Computed values

r2SCAN gives RuB2 in Pmmn a DOS within ~0.2 eV of EF of 0.192 states/eV per atom, a polarization-averaged intraband plasma energy of 3.649 eV and an orientation-averaged ρλ product of 19.64 10⁻¹⁶ Ω m².
r2SCAN gives AgCu2Al in P4/mmm, tetragonal a DOS within ~0.2 eV of EF of 0.268 states/eV per atom, an avg. Fermi velocity vF of 11.25 10⁵ m/s, a polarization-averaged intraband plasma energy of 8.744 eV, an ab-plane unscreened plasma frequency of 8.652 eV, a c-axis Drude plasma frequency of 8.923 eV and an orientation-averaged ρλ product of 7.845 10⁻¹⁶ Ω m².
r2SCAN gives ReB2 in R-3m, rhombohedral (-1.6% equibiaxial strain in (10-10)) a DOS within ~0.2 eV of EF of 0.258 states/eV per atom, an E_strain of 10.88 meV atom⁻¹ and an average in-plane stress (σxx + σyy)/2 (tensile > 0) of -12.54 GPa.
LDA gives Cu4Si in I4/m, tetragonal (+2.25% uniaxial deformation along [001]) a DOS within ~0.2 eV of EF of 0.253 states/eV per atom, an E_strain of 2.088 meV atom⁻¹ and an applied uniaxial stress (σ > 0 for tension) of 2.969 GPa.
HSEsol gives Cr3N in P6322 a DOS within ~0.2 eV of EF of 0.625 states/eV per atom.
Measurements on FeAl (Pm-3m) find an ordered moment of 0 μB (for Fe). LDA predicts that FeAl in Pm-3m, cubic has a DOS within ~0.2 eV of EF of 1.116 states/eV per atom, an avg. Fermi velocity vF of 3.221 10⁵ m/s, a spin polarization around the Fermi energy of -60.92 % and a highest spin moment of any atom of 0.666 μB.
N12 gives Hf2PbC in P63/mmc, hexagonal (+0.75% equibiaxial strain in (0001)) a DOS within ~0.2 eV of EF of 0.373 states/eV per atom, an E_strain of 1.603 meV atom⁻¹ and an average in-plane stress (σxx + σyy)/2 (tensile > 0) of 2.169 GPa.
HSEsol gives Ti4N3 in Cmmm, orthorhombic (-2.25% uniaxial deformation along [010]) a DOS within ~0.2 eV of EF of 0.360 states/eV per atom, an E_strain of 5.660 meV atom⁻¹ and an applied uniaxial stress (σ > 0 for tension) of -8.024 GPa.
PBEsol+SOC gives TiOsGa2 in F-43m, cubic a DOS within ~0.2 eV of EF of 0.175 states/eV per atom and an avg. Fermi velocity vF of 2.376 10⁵ m/s.
In the lab, MnCo2Ge (Fm-3m) shows an ordered moment of 3.25 μB (for Mn, XMCD). WC gives Heusler MnCo2Ge a DOS within ~0.2 eV of EF of 0.326 states/eV per atom, an avg. Fermi velocity vF of 4.974 10⁵ m/s, a spin polarization around the Fermi energy of 98.13 % and a highest spin moment of any atom of 2.921 μB.
r2SCAN gives Pt5Al in P-62m, hexagonal (lattice fixed to that of Pt5In) a DOS within ~0.2 eV of EF of 0.999 states/eV per atom.
r2SCAN gives AgScZr2 in Pmm2 (on the lattice of MgScZr2) a DOS within ~0.2 eV of EF of 1.303 states/eV per atom, an avg. Fermi velocity vF of 2.218 10⁵ m/s, a polarization-averaged intraband plasma energy of 3.320 eV and an orientation-averaged ρλ product of 13.04 10⁻¹⁶ Ω m².